Computed values

NaRbHI (P4mm) | revPBE (remark: doubtful) | hole effective mass (harmonic mean over directions): 2.390 mₑ
Zr2TaNbS4Se4, sheet, -0.75% biaxial strain in its plane | r2SCAN | strain energy Es: 1.451 meV per atom | mean in-plane 2D stress (positive = tensile): -0.776 N/m
SnGeSeTe, sheet | HSE06@PBE | theoretical smallest direct gap: 1.155 eV
SnZrS₂Se₂, 2D sheet, uniaxially strained by +1% along a shortest lattice vector | PBEsol | strain energy Es: 0.784 meV per atom | uniaxial membrane stress (negative in compression): 0.656 N/m
ordered Sb₂S₁.₅Te₁.₅ (Immm) | revPBE+D3(BJ) | DOS near EF (about ±0.2 eV): 0.599 states/eV per atom
NiPtGe₂ (Pmc2₁), +1% axial strain in the [100] direction | RPBE | DOS near EF (about ±0.2 eV): 0.284 states/eV per atom
Zn₂PBr, 2D sheet, uniaxially strained by +0.75% along a shortest lattice vector | PBEsol | strain energy Es: 0.267 meV per atom | uniaxial membrane stress (negative in compression): 0.405 N/m
Cs4Au6S5 (P31m), -1.5% uniaxial strain along [11-20], other dimensions held | PBE+D3(BJ) | theoretical smallest direct gap: 2.300 eV
trigonal elemental selenium (P3₂21), (0001) plane strained biaxially by +1%, remaining dimensions unchanged | PBE+D3(BJ) (remark: doubtful: it relaxed to a cell whose proportions differ from the given one's by over 8%) | strain energy Es: 0.524 meV per atom | ⟨σ∥⟩ (tension positive): 0.419 GPa
PdP₆H₁₂O₄ (C2/m) | rev-vdW-DF2 | DOS near EF (about ±0.4 eV): 0.163 states/eV per atom
rhombohedral lanthanum gallium oxide, +0.75% axial strain in the [0001] direction | PET-OMat-S (machine-learned potential) | strain energy Es: 0.520 meV per atom | stress along the uniaxial loading direction (positive for tension): 1.776 GPa
hafnium(IV) silicate (HfSiO₄) (I-4m2), (001)-plane biaxial strain: +1.5% | SevenNet-l3i5 (machine-learned potential) | strain energy Es: 4.489 meV per atom | ⟨σ∥⟩ (tension positive): 4.104 GPa
WMoO6, sheet, +3% biaxial strain in its plane | HSE06@PBE | theoretical smallest direct gap: 4.552 eV
Ge₂BiGa₃Se₈ (C222) | PET-OMAD-S (machine-learned potential) | lowest zone-center optical phonon frequency (negative if imaginary): -113.1 1/cm
MoSi2-type CuHf₂, (001)-plane biaxial strain: -0.8% | SevenNet-l3i5 (machine-learned potential) | lowest zone-center optical phonon frequency (negative if imaginary): 97.23 1/cm
La3RuAl2O9 (P4/mmm) | MACE-MPA-0 (machine-learned potential) | elastic constant C44: 65.29 GPa
Rb2TiF6 (P-3m1) | PET-MAD-S 1.6 (machine-learned potential) | modulus of rigidity (Hill average): 17.30 GPa | VRH Young's modulus: 43.82 GPa | elastic constant C11: 62.22 GPa | elastic constant C12: 22.23 GPa | elastic constant C13: 15.81 GPa | elastic constant C33: 51.66 GPa
SnHfSr₂O₆ (P4/mmm), P = 4.5 GPa | PBE | a: 4.096 Å | c-axis length: 8.137 Å | crystal density: 6.913 g/cc | mean nearest-neighbour (NN) spacing: 2.206 Å | minimum distance from Hf to its nearest neighbors: 2.042 Å | first-shell Hf bond distance (max.): 2.048 Å
ordered PbS₀.₅Se₀.₅ (R-3m), (0001)-plane biaxial strain: +1.5% | PBEsol | volume: 27.4 Å³/atom
Li2NbSbO6 (R3) | HSE06@PBE | theoretical smallest direct gap: 4.751 eV
YGa₃In₂N₆ (P3m1) | HSE06@PBE | theoretical smallest direct gap: 1.583 eV
magnesium germanium nitride (MgGeN₂) (P3m1) | SevenNet-l3i5 (machine-learned potential) | bulk modulus: 136 GPa
ZnAu₄ (R-3m), (0001)-plane biaxial strain: +1.2% | PBE | ⟨σ∥⟩ (tension positive): 1.540 GPa
ordered GaSe₀.₅S₀.₅ (P3m1) | PET-OMat-S+D3(BJ) (machine-learned potential) | volume: 22.9 Å³/atom
Ni (Fm-3m) | r2SCAN | bulk modulus: 218 GPa [lab value: bulk modulus 186 GPa]
SC16 gallium monoarsenide (Pa-3) | RPBE | estimated Vickers hardness (empirical correlation): 5.780 GPa | longitudinal wave velocity of the polycrystalline aggregate: 4.479 km s⁻¹ | transverse elastic wave velocity in the polycrystal: 2.725 km s⁻¹ | Debye temperature derived from elastic moduli: 313.8 K [lab value: GaAs (F-43m): longitudinal speed of sound 5.15 km/s (acoustic velocity for backward Brillouin scattering), transverse speed of sound 3.35 km/s (single crystal, 300 K, piezoelectrically active shear mode), Debye temperature 360 K (300 K); GaAs (sphalerite, F-43m): Vickers hardness 7.5 GPa (50 g load)]
Pb₂SnC₃ (Imm2) | PBEsol | lowest zone-center optical phonon frequency (negative if imaginary): 80.12 1/cm
diplatinum silicide (Pt₂Si) (I4/mmm) | PBE | ΔEf: -0.69 eV atom⁻¹ [lab value: formation enthalpy -213 kJ/mol, or -0.737 eV/atom (298 K)]
CdZnTe2 (P3m1) | PBEsol | elastic constant C33: 86.79 GPa | elastic constant C44: 14.63 GPa
ScSbSe₂Te (R3m) | PBE+D3(BJ) | elastic constant C13: 19.12 GPa | elastic constant C33: 52.53 GPa | elastic constant C44: 19.87 GPa | Hill-averaged Poisson ratio: 0.252
MnMoPAs (P3m1) | PBEsol (remark: not the ground state) | magnetization M: 0.44 μ_B/atom
Al₂FeLa₃O₉ (P4/mmm) | LDA | DOS near EF (about ±0.4 eV): 0.185 states/eV per atom | spin polarization ratio near the Fermi energy: -56.21 %